First-principles data

BaSr3Mn4O12 (P-6m2)
functional: r²SCAN+U
mean atomic volume: 12.0 A^3/atom

Cu2FeF9 (P-3m1)
functional: r²SCAN+U
mean atomic volume: 13.3 A^3/atom

BiTe2Se6 (C2/m)
functional: vdW-DF-cx
mean atomic volume: 26.9 A^3/atom

Ti6Ir7Ga16 (Fm-3m)
functional: r2SCAN
mean atomic volume: 15.4 A^3/atom

NaGe2N3 (Cmc21)
functional: r2SCAN
mean atomic volume: 12.2 A^3/atom

ScCrMn (Amm2)
functional: r2SCAN
mean atomic volume: 17.6 A^3/atom

CdMoN2 (P63/mmc)
functional: r2SCAN
mean atomic volume: 11.2 A^3/atom

Ta4SiB (P4/mcc)
functional: r2SCAN
mean atomic volume: 14.8 A^3/atom

zinc-blende BeSe (F-43m)
functional: r²SCAN+rVV10
mean atomic volume: 17.2 A^3/atom

Na2GeO3 (Cmc21)
functional: HSE06
mean atomic volume: 13.9 A^3/atom
measured: volume 13.83 Å³/atom (diffraction)

defect chalcopyrite ZnGa2Se4
functional: r2SCAN
mean atomic volume: 24.2 A^3/atom

Bi3AsS3 (R3m)
functional: r2SCAN
mean atomic volume: 27.8 A^3/atom

alpha-CsCl (Pm-3m)
functional: r2SCAN
mean atomic volume: 35.7 A^3/atom
measured: volume 35.04 Å³/atom (diffraction)

K5AuP2 (P63/mmc)
functional: r2SCAN
mean atomic volume: 32.3 A^3/atom
measured: volume 32.18 Å³/atom (diffraction)

LaPdHg (P-62m)
functional: r2SCAN
mean atomic volume: 23.8 A^3/atom

HgTeO4 (C2/c)
functional: HSE06
mean atomic volume: 17.5 A^3/atom

O'3-NaMnO2
functional: r2SCAN
mean atomic volume: 10.7 A^3/atom
measured: volume 10.70 Å³/atom (diffraction)

Mg(SH)Cl (P63mc)
functional: r²SCAN+rVV10
mean atomic volume: 18.5 A^3/atom

YPd5Al2 (I4/mmm)
functional: r2SCAN
mean atomic volume: 15.7 A^3/atom

olivine-type Ca2GeO4
functional: PBE0
mean atomic volume: 14.5 A^3/atom
measured: volume 14.46 Å³/atom (295 K, diffraction)

Lu2SeS2 (Immm)
functional: HSE06+D3
mean atomic volume: 24.7 A^3/atom

InAlN2 (P3m1)
functional: r2SCAN
mean atomic volume: 12.9 A^3/atom

Au2As2P (C2/m)
functional: r2SCAN
mean atomic volume: 21.7 A^3/atom

Fe5Ga2Si (P4/mmm)
functional: r2SCAN
mean atomic volume: 12.1 A^3/atom

InV3O9 (C2/c)
functional: r²SCAN+U
mean atomic volume: 16.7 A^3/atom

KCuZrS3 (Cmcm)
functional: r2SCAN
mean atomic volume: 21.6 A^3/atom

Tl12As (Im-3)
functional: r2SCAN
mean atomic volume: 30.2 A^3/atom

Ca2GdO3 (P-3m1)
functional: r²SCAN+rVV10
mean atomic volume: 13.8 A^3/atom

Mg2ZrIn3 (Cmmm)
functional: r2SCAN
mean atomic volume: 21.7 A^3/atom

LaFeRhSi2 (I-4m2)
functional: r2SCAN
mean atomic volume: 17.2 A^3/atom

ZnMnSnO4 (P4122)
functional: r²SCAN+U
mean atomic volume: 12.0 A^3/atom

GeI2 (R-3m)
functional: rev-vdW-DF2
mean atomic volume: 35.9 A^3/atom
measured: GeI2 (P-6m2): volume 32.94 Å³/atom (diffraction)